Calculated properties

crystal & symmetry & system & functional & remark & V/N [Å³ per atom] & expt. \\
\hline
BaAlGe & P-6m2 & +0.75% biaxial strain in the (0001) plane & PBEsol & - & 28 & - \\
Cu2NiTi3S8 & R-3m & -0.8% biaxial strain in the (0001) plane & PBE & - & 17 & - \\
SnSi3C2Ge2 & Pmm2 & +2.4% biaxial strain in the (001) plane & PBEsol & - & 17 & - \\
PbSnCSe & R3m, rhombohedral & external pressure of 2 GPa & PBE & - & 27 & - \\
BeMg3Hg3Te7 & R3m & - & LDA & - & 31 & - \\
Pb2TiVO6 (lead titanium vanadium oxide) & P4/mmm, tetragonal & - & PBE & - & 12 & - \\
YTiGe (yttrium titanium germanide) & P4/nmm, tetragonal & - & PBEsol & - & 20 & volume = 20.85 Å³/atom (diffraction) \\
Ru5Pt & P-6m2 & - & PBEsol & - & 14 & - \\
SnSi4C5 & I-4m2 & +1.5% biaxial strain in the (100) plane & PET-MAD-S 1.6 (machine-learned potential) & - & 12 & - \\
cubic La2O3 & - & (111) in-plane biaxial strain of +2.4% & PET-MAD-S 1.6 (machine-learned potential) & - & 19 & unstrained La2O3 (Ia-3): volume = 18.62 Å³/atom (diffraction) \\
WSnS4 (tungsten tin sulfide) & Cmmm, orthorhombic & - & PBE & - & 22 & - \\
TiNbGe2Si2 & F222, orthorhombic & uniaxial [010] strain of +2% & PET-MAD-S 1.6 (machine-learned potential) & - & 15 & - \\
Ru2CoAgAl4 & R-3m & - & SevenNet-0 (machine-learned potential) & - & 14 & - \\
TiNbO4 (titanium niobium oxide) & I-4m2, tetragonal & (001) in-plane biaxial strain of +2.4% & vdW-DF & - & 13 & - \\
anatase-type ZrO2 & - & - & PBE & - & 15 & ZrO2 (P21/c): volume = 11.88 Å³/atom (diffraction) \\
Fe7CoNi6 intermetallic & P4/mmm, tetragonal & - & PBEsol & - & 11 & - \\
Co4Hf4Si7 (cobalt hafnium silicide) & I4/mmm, tetragonal & (001) in-plane biaxial strain of +1% & SevenNet-0 (machine-learned potential) & - & 14 & - \\
ScTaC2 (scandium tantalum carbide) & R-3m, rhombohedral & (0001) in-plane biaxial strain of +1.6% & PBEsol & - & 12 & - \\
MnNiP (manganese nickel phosphide) & P-62m, hexagonal & (11-20) in-plane biaxial strain of -0.8% & PET-OMat-S (machine-learned potential) & - & 11 & - \\
W3Mo2 intermetallic & Fmmm, orthorhombic & (001) in-plane biaxial strain of -1% & PBEsol & - & 15 & - \\
ZnSiN2 & P2_1/c, monoclinic & - & PET-MAD-S 1.6 (machine-learned potential) & - & 11 & - \\
TiTaSiGe & Pmmm, orthorhombic & (001) in-plane biaxial strain of +2% & r2SCAN & - & 16 & - \\
BaPbTi2O6 (barium lead titanium oxide) & P4/mmm, tetragonal & - & PBEsol & - & 12 & - \\
K2BiCPO7 & P2_1/m, monoclinic & uniaxial [100] strain of +4.5% & PBEsol & - & 17 & - \\
wolframite-type ScTaO4 & - & (001) in-plane biaxial strain of -1.5% & PET-MAD-S 1.6+D3(BJ) (machine-learned potential) & - & 11 & - \\
In4CN3 & Pm-3m & - & PBEsol & - & 13 & - \\
Bi2FeAlO6 & R3 & -1.5% uniaxial strain along [0001] & PBEsol & not the ground state & 12 & - \\
HfZrN2 & P4/mmm & +2% biaxial strain in the (001) plane & MS2 & - & 12 & - \\
Se & P3121 & - & LDA & - & 24 & volume = 26.10 Å³/atom (diffraction) \\
InGa3O6 (indium gallium oxide) & R3, rhombohedral & - & PBEsol & - & 10 & - \\
RuCoNi2Si8 (ruthenium cobalt nickel silicide) & R3m, rhombohedral & external pressure of 6 GPa & PBE & - & 13 & - \\
InGa2P3 (indium gallium phosphide) & Imm2, orthorhombic & external pressure of 8 GPa & GFN1-xTB (tight binding) & - & 21 & - \\